First-principles data

At the SevenNet-l3i5 (machine-learned potential) level, O6 Se2 Si1 in P2₁/c shows a formation energy of -1.4 eV/atom.
According to r²SCAN, Li2 Nb1 O6 Os1 in R3 has a largest spin moment on one atom of 2.081 μB.
At the LDA level, ordered Ba₀.₅Sr₀.₅TiO₃ in P4/mmm shows a volume of 12 Å³/atom.
According to r²SCAN, AuCuSn2 in R3 has a formation energy of -0.1 eV/atom.
At the PBE0@PBE level, zincblende Si₀.₅Ge₀.₅ in F4̄3m shows a calculated band gap of 1.7 eV. In experiments on Si0.5Ge0.5 (alloy, amorphous), the optical gap is 1.43 eV (film, hydrogenated a-Si,Ge:H, about 50 at.% Ge, magnetron sputtered, Tauc plot).
According to HSE06, ordered Al₀.₇₅Ga₀.₂₅Sb₀.₅As₀.₅ in Pmm2 has a calculated band gap of 1.3 eV.
At the MACE-MPA-0 (machine-learned potential) level, L12 MnPd3 in Pm-3m shows a volume of 15 Å³/atom. When MnPd3 (I4/mmm) is measured, the volume is 14.83 Å³/atom (diffraction).
According to LDA, CuAu-ordered GaSb₀.₅As₀.₅ (remark: without LO-TO splitting) has a highest zone-center phonon of 245 cm-1.
According to PBE, Al2 Nb1 O6 Sr1 in P3̄m1 has a volume of 12 Å³/atom.
At the PBE level, C6 Hf2 Ta3 W1 in Cm ((001) in-plane biaxial strain of +2%) shows a density of states within about 0.4 eV of the Fermi level of 0.316 states/eV per atom, an energy relative to the unstrained cell of 16.40 meV/atom and a mean in-plane stress, positive in tension of 11.31 GPa.
At the PET-OMAD-S (machine-learned potential) level, ordered Sn₀.₂Si₀.₈C in Cm (-1% strain applied along the [010] axis) shows a volume of 11 Å³/atom.
At the AM05 level, La2IrIn8 in P4/mmm shows a density of states within about 0.4 eV of the Fermi level of 0.417 states/eV per atom.